orthorhombic Ca2HgSb (Amm2) was studied in r²SCAN+rVV10, where its mean Bader charge (Ca) equals 1.40 e, its mean Bader charge (Hg) equals -1.23 e and its mean Bader charge (Sb) equals -1.57 e.
Within r2SCAN, monoclinic Hf3Au2Ga4 (C2/m) is found to have a mean Bader basin volume (Hf) of 15.0 Å³, a mean Bader basin volume (Au) of 23.1 Å³ and a mean Bader basin volume (Ga) of 16.7 Å³.
Within r2SCAN, trigonal ZnPtTeO6 (P-31c) is found to have a distance to the next valence band of 0.00 eV.
monoclinic CsTlInCl3 (C2/m) was studied in r²SCAN+rVV10, where its formation energy equals -1.48 eV per atom.
Within r2SCAN, hexagonal Y2Ir9B6 (P6/mmm) is found to have an electrons per atom (filled shells, Y 4d) of 1.8, a band centre from the Fermi level (filled shells, Y 4d) of -3.16 eV, an electrons per atom (filled shells, Ir 5d) of 7.8, a band centre from the Fermi level (filled shells, Ir 5d) of -3.63 eV, an electrons per atom (filled shells, B 2p) of 2.6 and a band centre from the Fermi level (filled shells, B 2p) of -5.21 eV.
orthorhombic CaSF (Cmce) was studied in r²SCAN + spin-orbit coupling, where its r2SCAN gap with the coupling equals 1.73 eV.
Within r2SCAN, Ag2Se (Pnma) is found to have an elastic constant (C44) of 20.3 GPa, an elastic constant (C55) of 14.2 GPa and an elastic constant (C66) of 13.4 GPa.
monoclinic Na2CdPdF6 (P21/c) was studied in r²SCAN + spin-orbit coupling, where its valence spin splitting equals 0.00 meV, its valence spin splitting coefficient α equals 0.00 eV Å, its conduction spin splitting equals 0.00 meV and its conduction spin splitting coefficient α equals 0.00 eV Å.
C24H14 (P21/c) was studied in r²SCAN+rVV10, where its volume equals 9.1 Å³ per atom. Experimentally, C24H14 (P21/c) has a volume of 9.60 Å³/atom (296 K, diffraction).
Within r2SCAN, orthorhombic TlCaBiO4 (Imma) is found to have a hole mass (along c) of 2.0 m_e, a hole mass (along b) of 4.1 m_e and a hole mass (along a) of 5.9 m_e.
hexagonal Ni3RuIr3 (P63/m) was studied in r2SCAN, where its site moments (Ni) equals 0.58 μB and its site moments (Ir) equals 0.17 μB.
monoclinic Rh(NH3)3Cl3 (triamminetrichlororhodium(III)) (P21/m) was studied in r²SCAN+rVV10, where its mean Bader charge (Rh) equals 1.11 e, its mean Bader charge (N) equals -1.09 e, its mean Bader charge (H) equals 0.44 e and its mean Bader charge (Cl) equals -0.61 e.
Within r2SCAN, tetragonal Mg (magnesium) (I4/mmm) (remark: elastically unstable) is found to have a density of 1.79 g/cm³. In the lab, Mg (P63/mmc) shows a density of 1.741 g/cm³ (printed as specific gravity).
CdAl2GeO6 (C2/c) was studied in r2SCAN, where its electron density of states mass equals 0.39 m_e, its effective density of conduction states at 300 K equals 6.1e+18 per cm³, its distance to the next conduction band equals 2.54 eV, its hole mass equals 8.9 m_e, its hole density of states mass equals 13 m_e and its effective density of valence states at 300 K equals 1.2e+21 per cm³.
monoclinic NaMoSbO5 (P21/c) was studied in r2SCAN, where its volume equals 16.1 Å³ per atom. In the lab, it shows a volume of 15.97 Å³/atom (diffraction).
Within r²SCAN+rVV10, orthorhombic KGdZnSe3 (Cmcm) is found to have an electron effective mass of 4.60 electron masses.